Formula & Symmetry & Functional & Result & experiment \\
\hline
hexagonal-diamond Ge & P63/mmc & r2SCAN meta-GGA & a-axis length 3.995 Å; c 6.597 Å; calculated density 5.290 g cm⁻³; mean distance to the closest neighbouring atom 2.452 Å; d$_{min}$(Ge–first shell) 2.452 Å; maximum first-shell Ge–neighbour separation r$_{max}$ 2.468 Å & Ge (P63/mmc): a = 3.986, c = 6.577 Å (nanostructure, synchrotron X-ray diffraction); Ge (cubic, Fd-3m): density = 5.33 g/cm³ (298 K) \\
tetragonal Al$_6$BaMn & P4/mmm, #123 & MACE-MPA-0 (machine-learned potential) & lowest zone-center optical phonon frequency (negative if imaginary) 82.15 1/cm & - \\